[DFT-PBEsol] GaGd4Hg2Pt in Pmmm, -0.75% strain applied along the [010] axis: average DOS within approximately ±0.2 eV of the Fermi level = 0.850 states/eV per atom, spin polarization near E_F = 1.02 %, maximum site-projected spin moment = 7.021 μ_B, strain energy E_s = 0.130 meV per atom, uniaxial stress (tension positive) = -0.346 GPa
[SevenNet-l3i5 (machine-learned potential)] AgNi2Sn in Ama2: volume per atom = 15 Å3/atom
[optPBE-vdW] high-temperature hexagonal barium aluminate: electron band mass = 0.44 mₑ
[DFT (r2SCAN)] Cu2SiSe3 in Cc, +4.5% biaxial strain in the (100) plane, other dimensions held: strong optical absorption onset E_onset at 10 μm⁻¹ = 1.123 eV, 589 nm reflectivity = 29.19 %, optical constant n at 589 nm = 2.919, extinction coefficient at 589 nm = 1.064, optical constant n at 193 nm = 2.234, extinction coefficient at 193 nm = 1.851
[DFT-PBEsol] Bi3Ca4O14Sb in C2/m: theoretical energy band gap = 0.5 eV
[r²SCAN+SOC] ordered Sc0.2In0.6Al0.2N in Imm2: electron band mass = 0.16 mₑ
[DFT (LDA)] C26H16 in P-1, at 1.5 GPa: volume per atom = 8 Å3/atom; vs experiment: C26H16 (P-1) at ambient pressure: volume = 9.28 Å³/atom (123 K, diffraction)
[DFT (r2SCAN)] ordered Zn0.5Hg0.5S0.5Se0.5 in P3m1, under biaxial strain of -4.5% in the (10-10) plane, other dimensions fixed: strain energy E_s = 50.86 meV per atom, mean in-plane stress σ_∥ (positive = tensile) = -7.762 GPa
[DFT-PBEsol] AuClI2Na4 in P-1: electron band mass = 0.34 mₑ
[DFT (r2SCAN)] Al3Co2Cu in I4/mmm, under +6.75% shear between [100] and [001]: average DOS within approximately ±0.4 eV of the Fermi level = 0.473 states/eV per atom, strain energy E_s = 24.12 meV per atom, τ_shear = 9.668 GPa
[WC] IrO3Ru in Pm-3m (remark: doubtful): average DOS within approximately ±0.2 eV of the Fermi level = 1.258 states/eV per atom, maximum site-projected spin moment = 0.000 μ_B
[DFT (r2SCAN)] ordered Ba2Sn0.5Ge0.5Bi2 in Cm, under biaxial strain of +2.4% in the (010) plane, other dimensions fixed: strain energy E_s = 8.057 meV per atom, mean in-plane stress σ_∥ (positive = tensile) = 1.435 GPa